DFT results

formula	space group	method	formation energy per atom [eV/atom]	measured
CaYHf8C3N7	P2/m, monoclinic	DFT (r2SCAN)	-1.72	-
LaAgTa2O7	P4122	DFT (r2SCAN)	-2.94	-
Ba4NiO5	Immm, orthorhombic	DFT (r2SCAN)	-2.46	-
CuPSe2	Pbcn, orthorhombic	r2SCAN+rVV10	-0.20	-
Nb6Sb3Te11	R3m, rhombohedral	r2SCAN+rVV10	-0.48	-
Hf2ReIr	Amm2, orthorhombic	DFT (r2SCAN)	-0.36	-
Rb2SnTe3	P-1, triclinic	r2SCAN+rVV10	-0.83	-
YFeNi4	Cmmm, orthorhombic	DFT (r2SCAN)	-0.28	-
PbTi3O7	R-3	DFT (r2SCAN)	-2.92	-
WIr2	Cmcm, orthorhombic	DFT (r2SCAN)	-0.31	-
MnGe2	I4/mcm, tetragonal	DFT (r2SCAN)	0.07	-
ZnGa2SnN4	I-42m, tetragonal	DFT (r2SCAN)	-0.35	-
Al4SbAs3	P63mc	r2SCAN+rVV10	-0.49	-
GdFeO3-type LaVO3	-	r2SCAN+U	-3.27	-
SrMnSiO5	P-1, triclinic	DFT (r2SCAN)	-2.77	-
Zn4Re2Te5O26	P-3, trigonal	HSEsol	-1.19	-
SrSnSe2	C2/m	r2SCAN+rVV10	-1.38	-
Zn8Ge6IrNbO24	P-1	r2SCANh	-1.71	-
La2GaAlN4	I-4, tetragonal	DFT (r2SCAN)	-1.20	-
Ca4SnSe2S3	P4/nmm, tetragonal	DFT (r2SCAN)	-2.00	-
V2Tc	Cmmm, orthorhombic	DFT (r2SCAN)	-0.32	-
W17InAs2	P4/nmm, tetragonal	DFT (r2SCAN)	0.03	-
Th8FeCo6NiSb8	F-43m, cubic	r2SCAN+rVV10	-0.67	-
SiSe	Cmcm, orthorhombic	HSE06+D3	-0.33	-
K7La5H2O10	C2/m, monoclinic	HSEsol	-2.30	-
half-Heusler LiZnN	-	r2SCAN+rVV10	-0.42	formation enthalpy = -137 kJ/mol, or -0.475 eV/atom (powder, high-temperature oxide melt drop solution calorimetry)
AlGeSe	P-3m1, trigonal	HSE06+D3	-0.54	-
ZnSnF4	C2/c, monoclinic	DFT (PBEsol)	-2.25	-
Sr8AgIn14SbSe16S16	Pm	HSEsol	-1.12	-
KPbBiTeO6	R-3, rhombohedral	DFT (r2SCAN)	-1.36	-
LaRuGe	P4/nmm	DFT (r2SCAN)	-0.75	-
Li5TiP3	Imm2, orthorhombic	hybrid DFT (HSE06)	-0.87	-